DFT results

When tetragonal zirconium orthogermanate (space group I-4m2) is calculated with PBEsol+D3(BJ)-ATM, the volume is 12.3 Å³ per atom. In the lab, ZrGeO4 (I41/a) shows a volume of 10.41 Å³/atom (diffraction). We ran r²SCAN on w-aluminium nitride (on the lattice of WN) and found that its elastic constant C11 is 401.1 GPa, its elastic constant C12 is 151.4 GPa, its elastic constant C13 is -178.2 GPa, its elastic constant C33 is -353.7 GPa and its elastic constant C44 is 23.52 GPa. Experiment gives unstrained AlN (P63mc) a C12 of 148.5 GPa (single crystal, 300 K) and a C13 of 100 GPa. Experiment gives unstrained AlN (wurtzite, P63mc) a C11 of 411 GPa (single crystal, Brillouin scattering), a C33 of 395 GPa and a C44 of 120 GPa (300 K). When rhombohedral ReAg2Cl6 (space group R-3) (-0.8% biaxial strain in the (0001) plane) is calculated with HSE06@PBE, the calculated band gap is 2.27 eV. We ran PBEsol on trigonal Ge5Si (space group P3m1) (+1% biaxial strain in the (0001) plane) and found that its strain normal to the (0001) plane is -0.397 %. When monoclinic Co3Ni3Sn4TeS3 (space group Cm) (-2.4% uniaxial strain along [010]) is calculated with PBEsol, the density of states within about 0.4 eV of the Fermi level is 0.646 states/eV per atom, the energy relative to the unstrained cell is 3.577 meV/atom and the uniaxial stress, positive in tension is -3.129 GPa. When trigonal GeSi7C8 (space group P3m1) (+1.5% uniaxial strain along [0001]) is calculated with PET-OMAD-S (machine-learned potential), the volume is 10.7 Å³ per atom. When trigonal GaAlN2 (space group P3m1) (+1% biaxial strain in the (0001) plane) is calculated with PBEsol, the mean electron effective mass is 0.23 electron masses. When cubic indium digermanate (+2.4% biaxial strain in the (001) plane) is calculated with PBEsol (remark: doubtful), the hole mass (harmonic mean over directions) is 1.674 m_e.